Calculated properties

orthorhombic perovskite CaZrS₃ by an optimally tuned hybrid with spin-orbit coupling => calculated energy gap 2.20 eV
Bi3InTa4O16 (P1) by r2SCAN meta-GGA => calculated energy gap 3.37 eV
gadolinium ruthenium oxide Gd₅Ru₂O₁₂ (C2/m, #12) by HSE06 hybrid DFT => calculated energy gap 2.11 eV
Lu-Au-In compound Lu₂Au₂In (P4/mbm, #127) by r2SCAN meta-GGA => calculated energy gap 0.00 eV
silver magnesium indium sulfide AgMg₂InS₄ (I-42m, #121) by HSE06 hybrid DFT => calculated energy gap 2.84 eV
Y2Sn3Sb (I41/amd) by r2SCAN+rVV10 => calculated energy gap 0.00 eV
wurtzite ZnSe (P63mc) by G0W0 with spin-orbit coupling => calculated energy gap 2.66 eV [observed: band gap 2.8 eV (wurtzite)]
LaCrSbO₆ (Cc, #9) by r2SCANh => calculated energy gap 2.12 eV
sodium yttrium oxide Na₅YO₄ (Pbca, #61) by HSE06 hybrid DFT => calculated energy gap 3.88 eV
strontium zinc platinum oxide Sr₃ZnPtO₆ (R-3c, #167) by HSE06+D3 => calculated energy gap 4.56 eV
Cs-Ag-Cd compound Cs₂AgCd (R3m, #160) by r2SCAN meta-GGA => calculated energy gap 0.00 eV
Ag2CdSiSe4 (Pmn21) by HSE06+D3 => calculated energy gap 1.58 eV
lithium yttrium germanide Li₄YGe₂ (P4₂/mnm, #136) by r2SCAN meta-GGA => calculated energy gap 0.00 eV
CdAlSbTe (R3m, #160) by DD-RSH-CAM with spin-orbit coupling => calculated energy gap 1.62 eV
praseodymium manganese zirconium oxide Pr₂MnZrO₆ (P2₁/c, #14) by r2SCAN+U (remark: 4f levels left out) => calculated energy gap 3.05 eV
praseodymium palladium germanide Pr₃Pd₄Ge₄ (Immm, #71) by r2SCAN meta-GGA (remark: 4f levels left out) => calculated energy gap 0.00 eV
Cu₂GeSe₃ (Cc, #9) by HSE06 hybrid DFT => calculated energy gap 0.46 eV [observed: band gap 0.81 eV (300 K, optical absorption edge)]
Cu₂CdSnTe₃Se (Cm, #8) by HSE06 hybrid DFT => calculated energy gap 0.68 eV
copper magnesium aluminum selenide CuMg₂AlSe₄ (I-42m, #121) by r2SCAN meta-GGA => calculated energy gap 1.94 eV
ordered Mg₀.₈Zn₀.₂Se (R3m, #160) by DD-r2SCANH with spin-orbit coupling => calculated energy gap 3.71 eV
NiAs-type TiS by r2SCAN+rVV10 => calculated energy gap 0.00 eV
TbZnSbO (P4/nmm, #129) by HSE06 hybrid DFT (remark: 4f levels left out) => calculated energy gap 0.84 eV
potassium sodium silver oxide KNa₂AgO₂ (Pnnm, #58) by HSE06 hybrid DFT => calculated energy gap 3.16 eV
Zr-Co-Zn compound Zr₆Co₁₆Zn₇ (Fm-3m, #225) by r2SCAN meta-GGA => calculated energy gap 0.00 eV
lanthanum bismuth fluoride LaBiF₆ (Amm2, #38), start: r²SCAN by GW (G₀W₀@r2SCAN) => calculated energy gap 7.99 eV
yttrium bismuth vanadium oxide YBiV₂O₈ (I-4m2, #119) by DD-r2SCANH with spin-orbit coupling => calculated energy gap 4.59 eV [observed: Bi0.5Y0.5VO4 (alloy, I41/amd): band gap 2.7 eV (diffuse reflectance onset)]
defect chalcopyrite ZnGa2Te4 (I-4) by DD-RSH-CAM with spin-orbit coupling => calculated energy gap 1.78 eV [observed: band gap 1.35 eV (defect chalcopyrite, 298 K, structure assignment uncertain)]
Ba3MgNb2O9 (P-3m1) by r2SCANh => calculated energy gap 4.15 eV
Ca2Bi10O17 (P1) by HSE06 hybrid DFT => calculated energy gap 3.47 eV
chalcopyrite AgAlSe₂ by r2SCANh => calculated energy gap 2.41 eV [observed: band gap 2.55 eV]
scandium hafnium nitride Sc₂Hf₃N₄ (P-3m1, #164) by r2SCAN meta-GGA => calculated energy gap 0.00 eV
sinoite (Si₂ON₂) by HSE06 hybrid DFT => calculated energy gap 6.68 eV